ZnCdSSe (Pmm2, no. 25) (+2.25% biaxial strain in the (100) plane, other dimensions held) was studied in r2SCAN, where its minimum optical phonon frequency ω_min at the Γ point (imaginary modes negative) equals 64.02 cm-1.

InGaP2 (P3m1) was studied in PBE, where its unit-cell parameter a equals 4.041 Å, its c equals 6.676 Å, its crystallographic density D_x equals 4.334 g/cm3 and its ⟨d_NN⟩ equals 2.437 Å.

AlGaNP (Pmc2_1, no. 26) was studied in RPBE+D3, where its enthalpy of formation equals -0.54 eV per atom.

In the lab, SrTiO3 (Pm-3m) shows a volume of 11.91 Å³/atom (diffraction). cubic SrTiO3 (Pm-3m) was studied in PBE, where its cell volume per atom equals 12.2 Å3/atom.

NaLi4F5 (I4/mmm, no. 139) was studied in mBJ, where its calculated energy band gap equals 11.52 eV.

Within PBEsol, Pd2CoFe (Fm-3m, no. 225) (on the lattice of FeCoMn2) is found to have a total magnetic moment per atom of 1.24 μB per atom.

SbTe3 (R3m) (at 8 GPa) was studied in PBEsol, where its electronic DOS in a window of about ±0.2 eV centered on the Fermi energy equals 0.560 states/eV per atom and its average Fermi velocity equals 9.176 10⁵ m/s.

Ge3SiO8 (P2, no. 3) (-1.5% biaxial strain in the (100) plane) was studied in PBEsol, where its unit-cell parameter a equals 4.319 Å, its length of lattice vector b equals 5.194 Å, its c equals 4.647 Å, its crystallographic density D_x equals 5.958 g/cm3, its ⟨d_NN⟩ equals 1.814 Å and its minimum first-shell coordination distance d_min of Si equals 1.770 Å.